## Ga3Te2Se, Bi substituting for Te (BiTe) (site 4 of 4) in a sheet, 1 in 12
PBEsol results
remark: doubtful: the k-mesh, or the interpolation on it, may be too coarse
work function: 4.9 eV

## PdNiGe2 [Pmn21, orthorhombic], (100) surface plane, 5.3 Å film
PBE results
work function: 4.4 eV

## ordered AlAs0.5Sb0.5 [P3m1, trigonal]
PET-MAD-S 1.6 (machine-learned potential) results
shear modulus (Hill average): 32.08 GPa
Young's modulus (Hill average): 81.38 GPa
elastic constant C11: 102.9 GPa
elastic constant C12: 39.79 GPa
elastic constant C13: 28.67 GPa
elastic constant C33: 127.1 GPa

## hexagonal close-packed elemental ruthenium, neutral O in an interstitial position (O_i), 36-atom cell
PBE results
density of states within about 0.4 eV of the Fermi level: 0.850 states/eV per atom

## PdAg2, slab model of the (001) surface, about 9 Å thick ({110} on the underlying cubic axes), with Cu for the outermost Ag
LDA results
density of states at the Fermi level: 0.324 states/eV per atom

## TiC [P63/mmc], neutral C vacancy, 32-atom cell, C-rich
PET-OMat-S (machine-learned potential) results
formation energy: 1.6 eV

## Si2N2O [Cmc21], neutral O interstitial, 30-atom cell, from the pure elements
PBE+D3 results
remark: doubtful: it includes the strain energy of another functional's geometry
formation energy: 1.5 eV

## Mo2Pt3Pd [Pmm2, orthorhombic], (110) surface plane, 9.0 Å film
PET-OMat-S (machine-learned potential) results
surface energy: 1.8 J/m2

## Hf3TaNb2C6 [P-3m1, trigonal], neutral O in an interstitial position (O_i), 36-atom cell
PBEsol results
density of states within about 0.4 eV of the Fermi level: 0.293 states/eV per atom

## Hf3S5Se [R3, rhombohedral]
r2SCAN+D3(BJ) results
formation energy: -1.8 eV/atom

## Sr2HfTiO6 [I4/m, tetragonal], neutral Hf on the Ti site (HfTi), 40-atom cell, from the pure elements
r2SCAN results
formation energy: -0.8 eV

## hexagonal gallium monophosphide, (10-10) surface plane, 13.4 Å film
HSE06@PBE results
calculated smallest direct gap: 2.221 eV
experiment: GaP (wurtzite, P63mc): band gap 2.13 eV (nanostructure, 4 K)

## ordered In0.75Ga0.25N [Cm, monoclinic], (010) surface plane, 6.9 Å film
PBEsol results
mean distance to the nearest neighbour: 1.999 Å
distance between the film's outermost nuclei: 5.625 Å
shortest distance between two atoms: 1.853 Å

## Ni6In2BiSb [P2, monoclinic], neutral In-site vacancy (VIn) (site 1 of 2), 30-atom cell
r2SCAN results
density of states within about 0.4 eV of the Fermi level: 0.636 states/eV per atom

## ordered Ta0.5Nb0.5C [P-6m2, hexagonal], (11-20) surface plane, 7.8 Å film
PW91 results
calculated band gap: 0.0 eV

## Bi2SSe2 [R-3m, rhombohedral], 2D form, 1 layer
LDA results
electron affinity: 5.3 eV